First-principles data

sodium carbonate (C2/m), biaxial ε_∥ = +1.5%, (001) plane by DFT-PBEsol -> volume 11.6 Å^3/atom [experimental value: unstrained Na2CO3 (C2/m): volume 11.52 Å³/atom (diffraction)]
stishovite (SiO2) (P42/mnm), +2.4% shear strain between [100] and [001] by HSE06@PBE -> theoretical bandgap energy 7.83 eV [experimental value: unstrained SiO2 (P42/mnm): optical gap 8.75 eV (single crystal, 290 K, optical absorption threshold)]
TaTe2, sheet, on the lattice of PtTe2 by revPBE -> density of states N(E) averaged over approximately E_F ± 0.2 eV 0.796 states/eV per atom
Al3Cu3Ir2 (P-6m2), pressure: 6 GPa by DFT (r2SCAN) -> density of states N(E) averaged over approximately E_F ± 0.2 eV 0.377 states/eV per atom